{"formula": "zinc-blende gallium antimonide", "xc": "GGA-PBEsol", "remark": "doubtful: the smearing may have much effect on the result", "B_0 [GPa]": 47, "measured": "bulk modulus = 56 GPa (zincblende)"}
{"formula": "ordered Sn₀.₂₅Si₀.₂₅Ge₀.₅", "sg": "Pm", "case": "neutral V_Ge center (site 1 of 6), 24 atoms per supercell", "xc": "GGA-PBEsol", "electronic density of states near the Fermi level (within about 0.4 eV) [states/eV per atom]": 0.176}
{"formula": "silicon carbide", "sg": "P6₃/mmc", "xc": "GGA-PBE", "cell parameter a [Å]": 2.876, "lattice parameter c [Å]": 4.764, "ρ [g/cm³]": 3.901, "average nearest-neighbor distance [Å]": 2.044, "shortest interatomic distance [Å]": 2.044, "measured": "SiC (6H, P63mc): density = 3.21 g/cm³ (300 K)"}
{"formula": "Al₄B₄N₄As₃P", "sg": "P6̄m2", "xc": "MACE-MPA-0+D3(BJ) (machine-learned potential)", "remark": "doubtful: it relaxed to a cell whose proportions differ from the given one's by over 8%", "cell volume per atom [A^3/atom]": 13.4}
{"formula": "HfZr₃CN₃", "sg": "Amm2", "case": "neutral N_C center, 32 atoms per supercell", "xc": "GGA-PBEsol", "electronic density of states near the Fermi level (within about 0.4 eV) [states/eV per atom]": 0.283}
{"formula": "Mn3Sn", "sg": "P63/mmc", "case": "(0001) surface, 6.5 Å film", "xc": "GGA-PBE", "vacuum work function [eV]": 4.27}
{"formula": "lithium niobite", "sg": "P6₃/mmc", "xc": "HSE06@PBE", "calculated band gap [eV]": 2.43}
{"formula": "MoN", "sg": "P63/mmc", "xc": "DFT-LDA", "cell volume per atom [A^3/atom]": 9.7, "measured": "MoN (P63mc): volume = 10.01 Å³/atom (diffraction)"}
{"formula": "ordered PbSe₀.₅S₀.₅", "case": "sheet", "xc": "GGA-PBE", "electron affinity χ [eV]": 3.07}
{"formula": "(100)-oriented tantalum pentoxide surface", "sg": "Pmmn", "case": "slab thickness = 7.7 Å", "xc": "PET-OMAD-S+D3(BJ) (machine-learned potential)", "remark": "doubtful", "surface formation energy [J/m^2]": 0.97}
{"formula": "(110)-oriented BeZnO₂ surface", "sg": "I4̄2d", "case": "slab thickness = 9.0 Å", "xc": "HSE06@PBE", "ionization potential [eV]": 7.82}
{"formula": "Cd3SeTe2", "sg": "Imm2", "case": "(100) surface, 6.8 Å film", "xc": "GGA-PBEsol", "average nearest-neighbor distance [Å]": 2.654, "film thickness measured between the outermost atomic centers [Å]": 4.949, "shortest interatomic distance [Å]": 2.573}